Calculated properties

Task: estimate the r2SCAN+rVV10 result for NbO2F (P3121) (no spin).
Answer: volume 14.9 A^3/atom

Q: What does r2SCAN+D4 give for CNSeI (Pnma, #62)?
A: The volume is 27.0 A^3/atom.

Task: estimate the r2SCAN+U result for VNiF<sub>8</sub> (P2/c, #13).
Answer: volume 12.5 A^3/atom

Q: What does r2SCAN+D4 give for TaSe<sub>2</sub> (P-3m1, #164)?
A: The volume is 23.1 A^3/atom.
As measured, TaSe2 (P63/mmc) has a volume of 21.67 Å³/atom (diffraction).